DFT results

## orthorhombic Cd4S3Se2Zn(100) [No. 44], 6.2 Å thick film
HSE06+D3(BJ) results
calculated band gap: 2.75 eV

## orthorhombic HfO2(010) [No. 18], 7.7 Å thick film
HSE06@PBE results
calculated band gap: 3.47 eV
experimental value: HfO2 (phase not stated): band gap 5.6 eV (approximate, gate dielectric)

## L12 Al3Hf
DFT (PBEsol) results
calculated band gap: 0.00 eV
experimental value: Al3Hf (I4/mmm): band gap 0 eV (metallic, no gap)

## tetragonal BiSe2Y [No. 123]
DFT-LDA results
calculated band gap: 0.00 eV

## InGa3AlAs5 [Cm]
DFT (PBE) results
calculated band gap: 0.18 eV

## triclinic AlInO5P [No. 1]
DFT (PBEsol) results
calculated band gap: 3.08 eV

## Ca4CTeI2 [C2/m], (010) surface, 10.4 Å film
DFT (PBEsol) results
calculated band gap: 0.72 eV

## trigonal CdTe2Zn(11-20) [No. 156], 6.6 Å thick film
r2SCAN meta-GGA results
calculated band gap: 2.31 eV

## monoclinic Sb2SeTe2 [No. 12]
HSE06 hybrid DFT results
calculated band gap: 0.28 eV
experimental value: Sb2SeTe2 (alloy, R-3m): band gap 0.42 eV (98 K, FTIR)

## cubic CoMnSn2(110) [No. 225], 8.9 Å thick film
DFT (PBEsol) results
remark: not the ground state
calculated band gap: 0.00 eV

## AuZr2 [I4/mmm], (001) surface, 5.7 Å film
DFT (PBE) results
calculated band gap: 0.00 eV

## CuPt-ordered AlAs2Ga(11-20), 10.2 Å thick film
HSE06@PBE results
calculated band gap: 1.43 eV

## orthorhombic perovskite O3SrZr(100) [No. 62], 5.9 Å thick film
DFT (PBE) results
calculated band gap: 3.25 eV

## FeNbSb half-Heusler(110), 4.2 Å thick film
PBEsol+U results
remark: doubtful
calculated band gap: 0.00 eV
experimental value: bulk FeNbSb (F-43m): band gap 0.41 eV (room-temperature FTIR reflectance)

## AlBN2, slab model of the (11-20) surface, parent-cubic {110} orientation, thickness of about 8 Å, with replacement of the outermost aluminum by antimony
PBEsol0 results
calculated band gap: 4.45 eV

## rhombohedral Al2O3(11-20) [No. 148], 9.6 Å thick film
HSE06@PBE results
calculated band gap: 5.46 eV
experimental value: bulk Al2O3 (phase not stated): band gap 8.8 eV

## monoclinic AlN5Sc3Y [No. 8]
HSE03 results
calculated band gap: 0.83 eV

## cotunnite-type BaH2(001), 11.6 Å thick film
HSEsol results
calculated band gap: 3.41 eV

## orthorhombic Ge3SiTi2V2 [No. 42]
DFT (PBE) results
calculated band gap: 0.00 eV

## 4H-SnS2 [P63mc], sheet, 1 layer
PBEsol+D3(BJ) results
calculated band gap: 1.52 eV
experimental value: bulk SnS2 (4-layer polytype, P63mc): band gap 2.22 eV (optical absorption)

## CsCl-type CsI(110) [No. 221], 9.9 Å thick film
HSE06@PBE results
calculated band gap: 4.15 eV
experimental value: bulk CsI (B2 (CsCl-type), Pm-3m): band gap 6.3 eV

## orthorhombic Br2CdHgP2Zn2 [No. 25]
HSE03 results
calculated band gap: 1.99 eV

## PdTe2 [Pa-3], (111) surface, 3.8 Å film
HSE06 hybrid DFT results
calculated band gap: 0.00 eV
experimental value: bulk PdTe2 (P-3m1): band gap 0 eV (a metal, no gap)

## anatase-type O2Sn(001), 5.2 Å thick film
LAK results
remark: doubtful: so small a gap may close between the k-points
calculated band gap: 0.04 eV
experimental value: bulk O2Sn (tetragonal, P42/mnm): band gap 3.54 eV (300 K)